First-principles data

In experiments on PbO (P4/nmm), the volume is 19.64 Å³/atom (diffraction). We ran DFT-PBE on lead monoxide in #148 and found that its volume is 26.3 Å³/atom. We ran r2SCAN+rVV10 on RuTcTiSb in #129 and found that its energy of formation is -0.55 eV/atom. We ran DFT-r2SCAN on Hf₃SrRa₂O₉ in #194 and found that its volume is 15.3 Å³/atom. In the lab, K2SnO3 (Pnma) shows a volume of 17.66 Å³/atom (diffraction). We ran DFT-r2SCAN on K2SnO3 in Cmc21 and found that its volume is 17.5 Å³/atom. When monoclinic arsenic(III) telluride is calculated with r2SCAN+rVV10, the net moment is 0.00 μB/atom. We ran DFT-PBEsol on KLa2CuTeS3 in Cmcm (element: Cu) and found that its lowest frequency by PBEsol among the optical phonons at the zone's centre and the waves that double the cell is 21 cm⁻¹. We ran DFT-r2SCAN on ZnLa₂ in #140 and found that its calculated band gap is 0.00 eV. We ran r2SCAN+rVV10 on BeICl in P42/nmc and found that its energy of formation is -1.15 eV/atom. When TiWO₁₀P₂ in #85 is calculated with G0W0 with the Bethe-Salpeter equation (from r2SCAN) (remark: estimated for the indirect exciton, with the direct one at 3.82 eV), the calculated optical gap by G0W0 and the Bethe-Salpeter equation is 3.64 eV. We ran r2SCAN+D4 on Y2GeTe7 in Cmmm and found that its width of the hyperbolic range of photon energy is 0.75 eV, its chroma C* is 6, its lightness L* is 78, its redness a* is 0.00, its yellowness b* is 6 and its least plasma energy over polarisations is 0.68 eV. We ran DFT-PBEsol on GaPd₂Sr in #166 (wavelength: 800, thickness: 10) and found that its yellowness b* is 3, its chroma C* is 3, its share of sunlight that a flat surface absorbs is 36 %, its transmittance of daylight through a film 10 nm thick is 44 %, its width of the hyperbolic range of photon energy is 0.00 eV and its contrast of the reflectance between polarisations at 800 nm is 52 points. As measured, Au0.25Sb0.75 (alloy, simple cubic, Pm-3m) has a superconducting temperature of 6.7 K (metastable phase). We ran isotropic Eliashberg theory in PBEsol on AuSb3 in R-3m and found that its superconducting temperature by isotropic Eliashberg theory is 4.0 K.